Simulation summary

PBEsol run on cubic SrZrO3 (Pm-3m), at 5 GPa, started as Pmmm finished: enthalpy relative to the Pm-3m phase = 0.00 meV/atom
PBEsol run on CrFePd2P2 (P-62m), on the lattice of CrFeNi2P2 finished: electronic DOS in a window of about ±0.4 eV centered on the Fermi energy = 0.713 states/eV per atom, spin polarization P close to the Fermi level = -20.14 %, largest on-site spin moment = 1.665 μ_B
PBE+SOC run on ordered Sn0.25Ge0.75Se, nanosheet, biaxial in-plane strain ε = -0.8% (remark: doubtful) finished: IP = 4.30 eV
MACE-MPA-0 (machine-learned potential) run on Cr1 Cu1 S4 W1 (#10) finished: B0 = 48 GPa
rev-vdW-DF2 run on Cd1 Pb1 S2 (#8), in the unit cell of PbCdSe2 (remark: doubtful: a control may not isolate what it is meant to, or may not be quite as described) finished: avg. NN distance rNN = 2.596 Å, avg. NN distance at the S site (5 neighbors) = 2.981 Å
MS2 run on Ti2C (dititanium carbide) (#227), +3% equibiaxial strain in (001) finished: electronic DOS in a window of about ±0.4 eV centered on the Fermi energy = 0.552 states/eV per atom
PET-MAD-S 1.6 (machine-learned potential) run on Al1 As6 Ga2 In3 (#156) finished: wavenumber of the lowest-lying optical phonon at the Brillouin zone centre (negative if imaginary) = 31.39 cm^-1
r²SCAN run on Cr1 La1 O6 Te1 (#162) finished: electronic DOS in a window of about ±0.4 eV centered on the Fermi energy = 0.288 states/eV per atom, spin polarization P close to the Fermi level = 59.40 %, largest on-site spin moment = 2.387 μ_B, energy relative to the P-31c ordering = 279.4 meV/atom
PBEsol run on ordered In0.8Al0.2As (#119), uniaxial [100] strain of -2.4% finished: lattice constant c = 30.34 Å, density = 5.343 g/cm^3, avg. NN distance rNN = 2.573 Å, minimum first-shell distance around As = 2.476 Å, d_max from As to its first coordination shell = 2.630 Å, avg. transverse strain εT = 0.679 %
r2SCAN+D3(BJ)-ATM run on 1T-hafnium disulphide (#164), uniaxial [1-100] strain of -2% (remark: without LO-TO splitting) finished: ω_max(Γ) = 339 cm^-1; vs experimental value: unstrained HfS2 (1T, P-3m1): highest zone-centre phonon = 340.2 cm⁻¹ (300 K, Raman scattering)
mBJ run on Cd1 O7 Zn6 (#44) finished: calculated minimum vertical band gap = 2.146 eV
r²SCAN run on Bi1 Ge1 Sb1 Se4 (#119) finished: E_form = -0.18 eV per atom
PBE run on Al1 Ga1 In1 N3 (#156) finished: lattice parameter a = 3.294 Å, lattice constant c = 8.146 Å, density = 5.502 g/cm^3, avg. NN distance rNN = 1.958 Å
GW (G0W0@PBE) run on Al1 B3 N4 (#6), applied [100]–[010] shear of +5.4% finished: calculated minimum vertical band gap = 4.774 eV
PBE run on GdAlO3 (gadolinium aluminate) (#167), uniaxial [1-100] strain of +3% (remark: doubtful: the cells may differ in a second way, such as a distortion that only some of them made, so their differences needn't come from the stated change) finished: lattice parameter a = 5.444 Å, lattice constant c = 12.83 Å, density = 7.175 g/cm^3, avg. NN distance rNN = 1.987 Å, minimum first-shell distance around O = 1.895 Å, d_max from O to its first coordination shell = 1.965 Å; vs experimental value: unstrained GdAlO3 (perovskite, Pnma): density = 7.44 g/cm³
rev-vdW-DF2 run on moschelite (mercury(I) iodide) (remark: without LO-TO splitting) finished: ω_max(Γ) = 172 cm^-1; vs experimental value: highest zone-centre phonon = 194 cm⁻¹ (Raman and infrared spectroscopy)
PBE run on YAl2N3 (Cmc21) finished: electron effective mass m* = 0.60 mₑ
PBEsol run on Nb3N2O3 (Cmc21) finished: density = 5.720 g/cm^3, avg. NN distance rNN = 1.965 Å, lattice parameter a = 3.787 Å, unit-cell edge length b = 10.28 Å, lattice constant c = 10.58 Å, avg. NN distance at the Nb site (6 neighbors) = 2.127 Å
GLLB-SC run on C1 Ge1 Pb1 Se1 (#160), under 2 GPa pressure finished: electron effective mass m* = 0.38 mₑ
PW91 run on tetragonal TiRh, +3.6% equibiaxial strain in (001) finished: electronic DOS in a window of about ±0.2 eV centered on the Fermi energy = 1.390 states/eV per atom, average electron speed at the Fermi level = 3.354 10⁵ m/s, strain-induced change in total energy = 10.91 meV/atom, ⟨σ∥⟩ (tension positive) = 2.372 GPa
GW (G0W0@PBE) run on GaP (gallium(III) phosphide) (#166), +1% equibiaxial strain in (11-20) finished: calculated Eg = 1.16 eV; vs experimental value: unstrained GaP (F-43m): band gap = 2.26 eV (approximate)
PBE run on SmDyCrSi2 (C2/m) finished: lattice parameter a = 10.95 Å, unit-cell edge length b = 4.217 Å, lattice constant c = 10.24 Å, conventional-cell β = 119.1 °
PBE run on O8 Si3 Zr1 (#42) (remark: doubtful) finished: hole effective mass (harmonic mean over directions) = 1.998 mₑ
PBEsol run on GaAlBN3 (P3m1), at 10 GPa (remark: without LO-TO splitting) finished: ω_max(Γ) = 1115 cm^-1